Simulation summary

Within DFT (PBEsol), Al2Ir5La (I4/mmm) (on the lattice of LaPt5Al2) is found to have a calculated E_g of 0.00 eV.
KRhS2 (R-3m) (on the lattice of AgRhS2) was studied in HSE06 hybrid DFT, where its calculated E_g equals 0.85 eV.
Within DFT-LDA, Pt3S3Se2Te (P3m1) is found to have a calculated E_g of 0.00 eV.
AlCaGaZn2 (Imm2) (on the lattice of LaZn2GaAl) was studied in DFT (PBEsol), where its calculated E_g equals 0.00 eV.
Al2AsP (P-4m2) (at 2 GPa) was studied in DFT (PBEsol), where its calculated E_g equals 1.06 eV.
Al4N2PSb (Pm) (+0.5% uniaxial strain along [001]) was studied in HSE12, where its calculated E_g equals 0.00 eV.
scheelite O4ScV was studied in mBJ, where its calculated E_g equals 3.13 eV. In experiments on O4ScV (I41/amd), the optical gap is 3.49 eV (77 K, lowest band of the luminescence excitation spectrum).
Within HSE06+D3(BJ), S8Ta2VW (Pmm2) is found to have a calculated E_g of 0.00 eV.
Within LDA (VWN), MgZrCo (Cmcm) (at 9 GPa) is found to have a calculated E_g of 0.00 eV.
Within HSE06+D3(BJ), AgBrCl (P2_1/m) (+2% uniaxial strain along [010], other dimensions held) is found to have a calculated E_g of 0.00 eV.
cubic perovskite CsHgF3 (Pm-3m) (-3.6% biaxial strain in the (111) plane, other dimensions held) was studied in GW (G0W0@PBE), where its calculated E_g equals 2.51 eV.
Within DFT-LDA, BrCa3Cl2Sb (P4/mmm) is found to have a calculated E_g of 1.53 eV.
Within HSE06 hybrid DFT, Be4NaP3 (R-3m) is found to have a calculated E_g of 1.47 eV.
Within HSE06 hybrid DFT, BiIn2S6Sb (Pmn2_1) (+1.5% biaxial strain in the (100) plane, other dimensions held) is found to have a calculated E_g of 2.35 eV.
NiCo2Sn2 (P3m1) was studied in HSE06 hybrid DFT, where its calculated E_g equals 0.00 eV.
Al4AuInY (P4/mmm) was studied in HSE06 hybrid DFT, where its calculated E_g equals 0.00 eV.